Q: What does DFT (PBEsol) give for B20 CoGe (P213)?
A: The V/N is 12.0 Å^3/atom.

Task: estimate the SevenNet-l3i5 (machine-learned potential) result for B2 AlPd.
Answer: V/N 14.6 Å^3/atom

Measurements on unstrained Ba4Bi3 (I-43d) find a volume of 41.94 Å³/atom (diffraction).
Q: What does DFT (PBEsol) give for Ba4Bi3 (I-43d) (+0.75% biaxial strain in the (111) plane)?
A: The V/N is 41.5 Å^3/atom.

Q: What does DFT (PBE) give for Al₅Ni₃CoRu (Amm2, no. 38) (uniaxial [010] strain of -3%)?
A: The V/N is 12.2 Å^3/atom.

Task: estimate the PET-OMAD-S (machine-learned potential) result for InAlAsSb (Pmm2) (+3% biaxial strain in the (100) plane).
Answer: V/N 29.4 Å^3/atom

Task: estimate the DFT (PBE) result for TeMoO₆ (P4mm, no. 99) (remark: doubtful).
Answer: V/N 14.0 Å^3/atom

Q: What does DFT (PBE) give for SnTiPb₂O₆ (P4/mmm, no. 123) (pressurized to 2.5 GPa)?
A: The V/N is 13.1 Å^3/atom.

Task: estimate the DFT (r2SCAN) result for Ti5SiN8 (F-43m) (-2% biaxial strain in the (001) plane).
Answer: V/N 10.2 Å^3/atom

Measurements on Ni2YSi2 (I4/mmm) find a volume of 14.97 Å³/atom (diffraction).
Q: What does DFT (PBE) give for Ni₂YSi₂ (I4/mmm, no. 139)?
A: The V/N is 15.1 Å^3/atom.

Q: What does DFT-LDA give for CoMnGe (P6₃/mmc, no. 194)?
A: The V/N is 11.4 Å^3/atom.

Q: What does CHGNet 0.3.0 (machine-learned potential) give for Sn₂Ga (Fm3̄m, no. 225)?
A: The V/N is 27.5 Å^3/atom.

Q: What does MACE-MPA-0+D3(BJ) (machine-learned potential) give for K₃Cl₂Br (P3m1, no. 156)?
A: The V/N is 32.7 Å^3/atom.

Task: estimate the vdW-DF-C09 result for In2GaPAs2 (Imm2).
Answer: V/N 25.9 Å^3/atom

As measured, AgCl (Fm-3m) has a volume of 21.33 Å³/atom (diffraction).
Q: What does DFT (PBE) give for B1 silver monochloride?
A: The V/N is 22.0 Å^3/atom.

Q: What does DFT-LDA give for TiLi₈O₆ (P6₃cm, no. 185)?
A: The V/N is 9.0 Å^3/atom.

Task: estimate the PET-OMat-S (machine-learned potential) result for Ni₃IrGe₂Si₂ (Pm, no. 6) (+4.5% (100) biaxial strain).
Answer: V/N 14.2 Å^3/atom